DFT results

Q: What does DFT (PBEsol) give for Cu2Co3 (Fmmm) (at 5 GPa)?
A: The lattice constant a is 2.596 Å, the lattice constant b is 4.017 Å, the lattice constant c is 20.35 Å, the density is 9.510 g/cm³, the mean distance to the nearest neighbour is 2.375 Å and the mean distance from the Cu site to its 10 nearest neighbours is 2.455 Å.

Q: What does DFT (r2SCAN) give for HfZrCuAgSn4 (Pmm2)?
A: The lattice constant a is 4.153 Å, the lattice constant b is 4.162 Å, the lattice constant c is 9.572 Å, the density is 9.193 g/cm³ and the mean distance to the nearest neighbour is 2.859 Å.

Q: What does DFT (r2SCAN) give for La4PdPt3Si4 (C2)?
A: The lattice constant a is 6.046 Å, the lattice constant b is 14.63 Å, the lattice constant c is 6.042 Å, the density is 8.451 g/cm³, the mean distance to the nearest neighbour is 2.694 Å and the β of the conventional cell is 90.48 °.

In experiments on Ta3B4 (Immm), a = 3.133 Å (on the paper's own axes) and the density is 13.5 g/cm³ (D7b, orthorhombic).
Q: What does DFT (r2SCAN) give for Ta3B4 (Immm)?
A: The lattice constant a is 3.136 Å, the lattice constant b is 3.289 Å, the lattice constant c is 14.02 Å, the density is 13.46 g/cm³, the mean distance to the nearest neighbour is 2.065 Å and the shortest distance from Ta to its first shell of neighbours is 2.362 Å.